With HSE06, we obtain for LiRaH3 [Pm-3m] a computed min. direct gap of 4.18 eV.
With HSE06, we obtain for tetragonal LaVO4 [I41/amd] a computed min. direct gap of 4.60 eV.
With HSE06, we obtain for ordered Hg0.5Cd0.5S [R-3m] a computed min. direct gap of 1.83 eV.
With r2SCAN, we obtain for RbNaBaH4 [I4mm] a computed min. direct gap of 3.78 eV.
Calculations on Mg2Ru(CN)6 [P-31m] with r2SCAN+rVV10 yield a computed min. direct gap of 4.40 eV.
Calculations on the rhenium phosphide ReP3 [Pnma] with HSE06 yield a computed min. direct gap of 0.55 eV.
With HSE06, we obtain for double perovskite Cs2NaBiCl6 a computed min. direct gap of 4.85 eV.
With HSE06, we obtain for the rubidium mercury arsenide Rb4HgAs2 [R-3m] a computed min. direct gap of 1.32 eV.
Calculations on the Ta-Pt-Tl compound TaPtTl [F-43m] with HSE06 yield a computed min. direct gap of 1.44 eV.
When LiZnSb (GaGeLi type, P63mc) is measured, the density is 5.222 g/cm³. Calculations on half-Heusler LiZnSb with HSE06 yield a computed min. direct gap of 1.51 eV, a calculated density of 5.00 g cm⁻³ and an energy above the convex hull of competing phases of -51 meV atom⁻¹.
With HSE06, we obtain for PbGeTeO6 [P312] a computed min. direct gap of 4.02 eV, a calculated density of 6.76 g cm⁻³ and an energy above the convex hull of competing phases of -61 meV atom⁻¹.
With HSE06, we obtain for TiTaO4I [Pmm2] a computed min. direct gap of 1.15 eV.
With HSE06, we obtain for the indium titanium oxide InTiO3 [P-31m] a computed min. direct gap of 4.08 eV, a calculated density of 4.52 g cm⁻³ and an energy above the convex hull of competing phases of 4 meV atom⁻¹.
Calculations on the potassium copper gold sulfide KCuAu2S2 [P2_1/m] with HSE06 yield a computed min. direct gap of 2.33 eV.
With HSE06, we obtain for CsZrBrCl6 [P-1] a computed min. direct gap of 3.13 eV.
Calculations on the rubidium tungsten oxide Rb2W4O13 [P2_1/c] with HSE06 yield a computed min. direct gap of 3.95 eV.
Experimentally, CsAu(IO3)4 (C2) has a band gap of 2.6 eV. Calculations on CsAu(IO3)4 [C2] with r2SCAN yield a computed min. direct gap of 2.51 eV.
With HSE06, we obtain for La4O4TeSe [P4/mmm] a computed min. direct gap of 2.87 eV.
With HSE06, we obtain for the sodium arsenide Na3As [P6_3/mmc] a computed min. direct gap of 0.78 eV.
With HSE06, we obtain for the K-Ag-Bi compound K5AgBi2 [R-3m] a computed min. direct gap of 0.97 eV.
With HSE06, we obtain for InGeSe3 [R-3] a computed min. direct gap of 1.82 eV.
With HSE06, we obtain for rhombohedral Ba2BiSbO6 a computed min. direct gap of 4.03 eV, a calculated density of 7.46 g cm⁻³ and an energy above the convex hull of competing phases of -10 meV atom⁻¹.
With HSE06, we obtain for the strontium fluoride SrF2 [P-62m] a computed min. direct gap of 9.04 eV.
With HSE06, we obtain for GaICl4 [C2/c] a computed min. direct gap of 3.16 eV.
As measured, SnSe (orthorhombic layered Pmcn, Pnma) has a smallest direct gap of 1.05 eV (300 K, polarised white-light reflection/transmission). Calculations on the tin selenide SnSe [Ama2] with HSE06 yield a computed min. direct gap of 1.37 eV.
With HSE06+D3, we obtain for the magnesium beryllium arsenide MgBe2As2 [P-3m1] a computed min. direct gap of 3.32 eV and a calculated density of 4.25 g cm⁻³.
With HSE06, we obtain for LiBeBN2 [Cm] a computed min. direct gap of 4.30 eV.
With HSE06, we obtain for the sodium zinc bromide Na2ZnBr4 [Pnma] a computed min. direct gap of 5.13 eV.
With r2SCAN+rVV10, we obtain for Sn2Sb2Te5 [P-3m1] a computed min. direct gap of 0.35 eV.
Calculations on AgGeTeI [Pmn2_1] with r2SCAN+D4 yield a computed min. direct gap of 0.97 eV.
Calculations on KBBr4 [I4_1/a] with r2SCAN+rVV10 yield a computed min. direct gap of 4.46 eV.
Calculations on Cs2BiF5 [P4/mmm] with HSE06 yield a computed min. direct gap of 4.64 eV.